Formula	Symmetry	System	Theory	Remark	Result	experiment
Ba2AlAtO6	Fm-3m	-	HSE06	-	calculated minimum direct band gap 4.22 eV	-
SnGeO4	I41/a	-	r2SCAN+rVV10	-	magnetization M 0.00 μB per atom	-
InSbO3	Pccn	-	r2SCAN+rVV10	-	V/N 14.3 Å³ per atom	-
copper metasilicate	Cmc2_1	-	r2SCAN+U	-	V/N 11.7 Å³ per atom	CuSiO3 (R-3): volume 15.50 Å³/atom (diffraction)
Co2Pd3ZnAl3	I4mm	-	r2SCAN	-	V/N 13.4 Å³ per atom	-
strontium iron tungstate	P2_1/c	-	r2SCAN+U	-	G 53 GPa; E 140 GPa	-
potassium copper trichloride	Pnma	-	r2SCAN+U	-	maximum altermagnetic spin splitting 0.07 eV; average altermagnetic (AM) splitting of opposite-spin bands 0.011 eV; altermagnetic (AM) stabilisation energy ΔE = min(E_non-AM) − min(EAM) 0.8 meV per magnetic atom	-
ZnHfO3	Pc	-	r2SCAN	-	formation energy -2.91 eV atom⁻¹	-
bismuth oxide	P4_2	-	DD-r2SCANH with spin-orbit coupling	-	calculated band gap 4.31 eV	Bi2O3 (P21/c): band gap 2.8 eV (approximate)
NaRu(OH)6	R-3	(10-11) surface, another cut	r2SCAN+rVV10	may be polar	specific surface energy 0.57 J/m^2	-
Rb2SnO2S	Cmcm	-	r2SCAN+rVV10	-	formation energy -1.66 eV atom⁻¹	-
Ge2WO7	P-1	-	r2SCAN+rVV10	-	magnetization M 0.00 μB per atom	-
LiNb2B6	P6/mmm	-	r2SCAN	-	G 226 GPa; E 518 GPa	-
W3S7	C2	-	r2SCAN+rVV10	-	calculated band gap 1.32 eV	-
ScMg3TiSb4	P63/mmc	-	r2SCAN+rVV10	-	V/N 23.7 Å³ per atom	-
Mg2Fe5Cu2CdAl6	P4/mmm	-	r2SCAN+rVV10	metallic, and in good metals electrons carry most of the heat	Debye sound velocity 3.54 km/s; highest acoustic velocity v_max over all propagation directions 6.07 km/s; minimum acoustic velocity v_min over all propagation directions 2.46 km/s; longitudinal acoustic impedance of the polycrystalline aggregate 30.6 MRayl; Cahill–Watson–Pohl κL,min at T = 300 K 1.03 W m⁻¹ K⁻¹	-
BiMg2Fe3O9	P6_322	-	r2SCAN+U	-	bulk modulus B0 165 GPa	-
MgInSiN3	Pna2_1	-	r2SCAN	-	density 4.80 g cm⁻³; decomposition energy ΔEd (compound minus competing phases) 26 meV atom⁻¹; cohesive energy 4.78 eV atom⁻¹	-
LiCu2FeAl2O6	R-3m	-	r2SCAN+U	-	formation energy -2.21 eV atom⁻¹	-
Mg2NiTi5N8	C2/m	-	r2SCAN	-	density 4.73 g cm⁻³; decomposition energy ΔEd (compound minus competing phases) 42 meV atom⁻¹; cohesive energy 5.85 eV atom⁻¹; Fermi-level density of states 0.19 per eV per atom	-
GeWO5	P-1	-	r2SCAN+rVV10	-	calculated band gap 3.18 eV	-
ZrTiO2	P-6	-	r2SCAN	-	V/N 11.6 Å³ per atom	-
TiFeAl2	I4/mmm	(112) surface	r2SCAN	-	specific surface energy 1.55 J/m^2	-
BaMgP2	Pnma	(001) surface	r2SCAN+rVV10	may be polar	specific surface energy 0.85 J/m^2	-